Crystal & Space group & Theory & Volume [Å³ per atom] & lab value \\
\hline
monoclinic Hf$_{4}$Nb$_{3}$C$_{7}$ & C2/m & rev-vdW-DF2 & 11.9 & - \\
hexagonal AuAg & P$\bar{6}$m2 & EAM (force field) & 16.8 & - \\
orthorhombic BeZnS$_{2}$ & Pmc2$_{1}$ & DFT (r2SCAN) & 16.9 & - \\
orthorhombic Hf$_{2}$ZrNi$_{4}$Si$_{4}$ & Immm & PET-OMat-S (machine-learned potential) & 14.1 & - \\
tetragonal hafnium zirconate (HfZrO$_{4}$) & I4$_{1}$/a & hybrid DFT (HSE06) & 11.0 & - \\
Zr2Ni4GaSb & C2/m & DFT (r2SCAN) & 15.1 & - \\
orthorhombic La$_{3}$YPtCu$_{3}$ & Pmm2 & DFT (r2SCAN) & 24.3 & - \\
tetragonal CaMg$_{2}$ZnN & P4/mmm & DFT (LDA) & 17.0 & - \\
hexagonal Hf$_{6}$PtSe$_{2}$ & P$\bar{6}$2m & DFT (PBEsol) & 19.0 & - \\
SrPdSi3 & I4mm & DFT (r2SCAN) & 18.6 & - \\
tetragonal WIr$_{2}$In & P4/mmm & r2SCAN+SOC & 15.8 & - \\
monoclinic Ba$_{4}$Mg$_{4}$Si$_{3}$Ge & Pm & MACE-MPA-0 (machine-learned potential) & 28.3 & - \\
monoclinic Mg$_{2}$Ni$_{10}$AsP$_{3}$ & C2 & DFT (PBEsol) & 12.2 & - \\
hexagonal Y$_{6}$NiSi$_{2}$ & P$\bar{6}$2m & DFT (r2SCAN) & 24.8 & - \\
MnAlB & P2/m & hybrid DFT (HSE06) & 10.7 & - \\
monoclinic Sr$_{3}$Au$_{2}$Sn$_{4}$ & C2/m & SOGGA & 27.5 & - \\
TiTaW2 & Imm2 & vdW-DF2 & 17.6 & - \\
orthorhombic LaRh$_{2}$Zn$_{5}$ & Immm & PET-MAD-S 1.6 (machine-learned potential) & 17.6 & - \\
tetragonal Hf$_{3}$TiIr$_{2}$Al$_{16}$ & I4mm & hybrid DFT (HSE06) & 16.7 & - \\
karrooite (magnesium dititanate) & Cmcm & DFT (PBEsol) & 11.3 & volume 11.37 Å³/atom (diffraction) \\
brannerite-type thorium titanate & - & DFT (r2SCAN) & 12.9 & volume 12.86 Å³/atom (diffraction) \\
Sb4SeTe5 & P2/m & r2SCAN+D4 & 32.2 & - \\
BaCuTeO6 & P312 & DFT (PBEsol) & 14.6 & - \\
AuAg5 & P4/mmm & AM05 & 16.9 & - \\
tetragonal BaAu$_{2}$BiSb & P4/nmm & PET-OMAD-S (machine-learned potential) & 27.0 & - \\
anti-rutile dititanium nitride & - & DFT (PBEsol) & 12.0 & volume 12.37 Å³/atom (diffraction) \\
Rh2Co3 & R-3m & DFT (PBEsol) & 11.9 & - \\
tetragonal plutonium(III) oxyfluoride (PuOF) & P4/nmm & SevenNet-l3i5 (machine-learned potential) & 15.1 & - \\
monoclinic Sc$_{4}$FeTe & C2/c & DFT (r2SCAN) & 22.2 & - \\
K2MoOF5 & I4mm & PET-OMat-S (machine-learned potential) & 18.2 & - \\
tetragonal Mg$_{2}$La$_{2}$Sb$_{2}$O & I4/mmm & DFT (PBEsol) & 22.8 & - \\
IrBiS & P213 & hybrid DFT (HSE06) & 19.4 & - \\